PbSi₅ in P3m1
functional: AM05
calculated energy band gap: 0.00 eV

CuGaInO₄ in R3m
functional: PBE
lowest optical-branch frequency at the BZ center (negative for an imaginary mode): 90.02 cm⁻¹

AlB2-type HoB₂
functional: PBE+U
volume: 11.9 A^3/atom
experimental value: volume 11.85 Å³/atom (diffraction)

Ti2PbCN2 in P3m1
functional: PBEsol
volume: 12.2 A^3/atom

GaIn₂N₃ in Cc
functional: RPBE
volume: 15.1 A^3/atom

Pd₂GeSi in Pmn2₁
functional: PBE
N(E) within ~0.2 eV of EF: 0.288 states/eV per atom

NbSe₂ in P3̄m1, constrained to the NbS₂ lattice
functional: LDA
calculated energy band gap: 0.00 eV
experimental value: unstrained NbSe2 (P63/mmc): band gap 0 eV (a metal, no gap)

HfSn₂GeSi₂N₈ in Cm, ε = +1.6% along [001], all other strain components zero
functional: SevenNet-0+D3(BJ) (machine-learned potential)
energy relative to the unstrained structure: 3.041 meV per atom
uniaxial stress (+ tensile, − compressive): 5.391 GPa